First-principles data

r²SCAN+U run on Fe2Rb4O5 (C2/c, #15) (remark: without LO-TO splitting) finished: highest optical phonon frequency at Γ = 752 cm-1
DFT (r2SCAN) run on ZrSnSi2O7 (C2) (remark: without LO-TO splitting) finished: highest optical phonon frequency at Γ = 1027 cm-1
DFT (r2SCAN) run on NbY3O7 (P-1, #2) (remark: without LO-TO splitting) finished: highest optical phonon frequency at Γ = 867 cm-1
r²SCAN+rVV10 run on BaKPSe4 (Pnma, #62) (remark: without LO-TO splitting) finished: highest optical phonon frequency at Γ = 458 cm-1
r²SCAN+U run on Co3Se4O10Cl2 (C2/m, #12) (remark: without LO-TO splitting) finished: highest optical phonon frequency at Γ = 867 cm-1
r²SCAN+U run on GaMn2ZnO6 (P1, #1) (remark: without LO-TO splitting) finished: highest optical phonon frequency at Γ = 657 cm-1
DFT (r2SCAN) run on SnP3O9 (P-6c2, #188) (remark: has imaginary modes; without LO-TO splitting) finished: highest optical phonon frequency at Γ = 1182 cm-1
DFT (r2SCAN) run on GaZn2PN4 (I-4, #82) (remark: without LO-TO splitting) finished: highest optical phonon frequency at Γ = 884 cm-1
DFT (r2SCAN) run on InYBaO4 (P21/c, #14) (remark: without LO-TO splitting) finished: highest optical phonon frequency at Γ = 660 cm-1
DFT (r2SCAN) run on HgCu2GeTeS3 (Cm, #8) (remark: without LO-TO splitting) finished: highest optical phonon frequency at Γ = 351 cm-1
r²SCAN+U run on CaNiPtO4 (Imma) (remark: without LO-TO splitting) finished: highest optical phonon frequency at Γ = 648 cm-1
r²SCAN+rVV10 run on NpInNaBr6 (P-31c, #163) (remark: has imaginary modes; without LO-TO splitting) finished: highest optical phonon frequency at Γ = 202 cm-1
DFT (r2SCAN) run on CrAgBaSe3 (P21/m, #11) (remark: without LO-TO splitting) finished: highest optical phonon frequency at Γ = 248 cm-1
DFT (r2SCAN) run on rubidium perchlorate (Pnma, #62) (remark: without LO-TO splitting) finished: highest optical phonon frequency at Γ = 1186 cm-1
DFT (r2SCAN) run on cubic lead hafnate (Pm-3m, #221) (remark: has imaginary modes; without LO-TO splitting) finished: highest optical phonon frequency at Γ = 568 cm-1
DFT (r2SCAN) run on Gd4Hf3O12 (P-1) (remark: without LO-TO splitting) finished: highest optical phonon frequency at Γ = 720 cm-1
r²SCAN+U+rVV10 run on CrTa2F12 (P-1) (remark: without LO-TO splitting) finished: highest optical phonon frequency at Γ = 733 cm-1
r²SCAN+rVV10 run on CdI2-type germanium diiodide (remark: without LO-TO splitting) finished: highest optical phonon frequency at Γ = 175 cm-1
DFT (r2SCAN) run on Mn4P6N12S (I-43m, #217) (remark: without LO-TO splitting) finished: highest optical phonon frequency at Γ = 1147 cm-1
DFT (r2SCAN) run on PtHoSb (F-43m, #216) (remark: without LO-TO splitting) finished: highest optical phonon frequency at Γ = 151 cm-1
r²SCAN+U run on potassium manganese trifluoride (Pnma, #62) (remark: without LO-TO splitting) finished: highest optical phonon frequency at Γ = 500 cm-1
DFT (r2SCAN) run on Ca4CuP3 (P63/mmc) (remark: without LO-TO splitting) finished: highest optical phonon frequency at Γ = 321 cm-1
DFT (r2SCAN) run on hieratite (potassium fluorosilicate) (remark: without LO-TO splitting) finished: highest optical phonon frequency at Γ = 732 cm-1; vs observed: highest zone-centre phonon = 722 cm⁻¹ (cubic, powder, infrared and INS)
DFT (r2SCAN) run on Pt2La5O12 (C2/m, #12) (remark: without LO-TO splitting) finished: highest optical phonon frequency at Γ = 638 cm-1